Q: What does DSH give for Cs2Rb2KCuSb2 (space group R-3m, #166)?
A: The calculated minimum direct band gap is 1.748 eV.

Task: estimate the MS2 result for rhombohedral BiAlO3 (space group R3c) (-2.4% uniaxial strain along [11-20]).
Answer: CBM effective mass 0.34 m0

Task: estimate the r2SCAN meta-GGA result for Ta4SnC2As (space group P-6m2, #187).
Answer: DOS within ~0.2 eV of E_F 0.377 states/eV per atom

Task: estimate the SCAN result for La2CdPtO6 (space group R-3, #148).
Answer: calculated minimum direct band gap 2.323 eV

Q: What does DD-PBE0 give for PbCd3S2Se2 (space group R3m, #160)?
A: The calculated minimum direct band gap is 1.953 eV.

Task: estimate the DFT (PBEsol) result for CaBiSe2Br (space group C2/m, #12).
Answer: hole eff. mass (directional harmonic avg.) 1.677 m0

Q: What does optPBE-vdW give for CHCl3 (space group P63, #173) (under an applied pressure of 3 GPa)?
A: The CBM effective mass is 1.44 m0.

Task: estimate the PBEsol+DMFT result for BaIrRh2In4 (space group R-3m, #166) (under biaxial strain of +4.5% in the (11-20) plane, other dimensions fixed).
Answer: largest persistent d-electron local moment in the paramagnet 0.070 Bohr magnetons, largest equal-time local magnetic moment of any d shell 1.150 Bohr magnetons and quasiparticle mass renormalisation 1.064

Task: estimate the PET-OMAD-S (machine-learned potential) result for Li2HfF6 (space group P-31m, #162) (under an applied pressure of 3 GPa).
Answer: V/N 10.4 Å³/atom
In the lab, Li2HfF6 (P-31m) at ambient pressure shows a volume of 11.06 Å³/atom (293 K, diffraction).

Q: What does vdW-DF3-opt1 give for COSe (space group R3m) (on the lattice of COS)?
A: The bulk elastic modulus is 16 GPa.

Q: What does TASK give for C12H12N2Te2 (space group P-1, #2) (under an applied pressure of 6 GPa)?
A: The CBM effective mass is 0.76 m0.

Q: What does DFT (PBEsol) give for KFeF6 (space group R-3)?
A: The ρ is 3.110 g/cm^3, the avg. NN distance r_NN is 1.908 Å, the lattice parameter a is 7.380 Å, the unit-cell parameter c is 7.094 Å and the average of the 6 shortest interatomic distances from the Fe site is 1.772 Å.